NaCl-type LaAs | DFT (r2SCAN) | volume per atom 29.8 A^3/atom; vs lab value: volume = 29.09 Å³/atom (diffraction)
CaCO3 (C2221), (010) surface | DFT (r2SCAN) (remark: perhaps lowered by a distortion) | surface energy γ 0.31 J m⁻²; vs lab value: CaCO3 (R-3c): surface energy = 0.23 J/m² (single crystal, solid-vapour)
HfTi5N4 (C2/m) | PBEsol+DMFT at 600 K with a fixed double counting, paramagnetic | computed paramagnetic-phase band gap from dynamical mean-field theory 0.0 eV | DMFT mass enhancement 1/Z 1.20 | electronic specific heat coefficient γ per formula unit from dynamical mean-field theory 15.3 mJ/(mol K²) | maximum DMFT instantaneous local moment √⟨m_z²⟩ 1.56 Bohr magnetons | maximum persistent local magnetic moment along one axis in the paramagnetic state (DMFT) 0.14 Bohr magnetons
Sr2Ca2Ru5Os3As8 (No. 3) | DFT (r2SCAN) | density ρ 8.40 g/cm3 | formation energy with respect to competing phases 100 meV/atom | cohesive energy (E_coh) 4.94 eV/atom | D(EF) 0.34 per eV per atom
rock-salt CdS (No. 225) | r2SCAN+rVV10 | density ρ 6.00 g/cm3 | formation energy with respect to competing phases 38 meV/atom | cohesive energy (E_coh) 2.95 eV/atom; vs lab value: CdS (P63mc): cohesive energy = 538 kJ/mol (heats of formation); CdS (greenockite, hexagonal, P63mc): density = 4.82 g/cm³
Y4ZrSi (No. 63) | DFT (r2SCAN) (remark: the magnetic order is undecided) | maximum magnetic moment on an individual atom 0.41 Bohr magnetons | magnetisation μ0M 0.08 T | magnitude of the spin polarisation P at the Fermi energy 6 % | energy of the lowest non-ferromagnetic order relative to the ferromagnetic state -3 meV per magnetic atom
LuVGe (No. 139) | DFT (PBEsol) | bulk elastic modulus 113 GPa
Cs2SrSnI6 (No. 14) | DFT (r2SCAN) | density ρ 4.34 g/cm3 | formation energy with respect to competing phases 9 meV/atom | cohesive energy (E_coh) 2.88 eV/atom
TcAs3 (No. 62) | hybrid DFT (HSE06) | total magnetic moment per atom 0.00 μB/atom
Bi2Ni2S5 (P42/m) | r2SCAN+rVV10 | total magnetic moment per atom 0.00 μB/atom
MnRu3 (No. 59) | DFT (r2SCAN) | density ρ 11.09 g/cm3 | formation energy with respect to competing phases 49 meV/atom | cohesive energy (E_coh) 5.54 eV/atom | D(EF) 0.78 per eV per atom
Ti2Mn3Al (No. 12), double counting: fixed, bands: pbesol, kelvin: 600 | PBEsol+DMFT at 600 K with a fixed double counting | spectral weight on magnetic ions normalised to the total at the poorer edge of the DMFT energy gap, assigned 0 if there is no gap or a broad band sets it 0.00 %
Zn2S3 (No. 4) | r2SCAN+rVV10 | heat of formation -0.75 eV/atom
Fe3Si4O12 (No. 1) | r2SCAN+U+rVV10 (remark: the magnetic order is undecided) | total magnetic moment per atom 0.21 μB/atom
CsCeSiSe4 (P212121) | hybrid DFT (HSE06) | computed minimum direct band gap 3.17 eV
Ni2TeS (P-3m1) | r2SCAN+rVV10 | heat of formation -0.26 eV/atom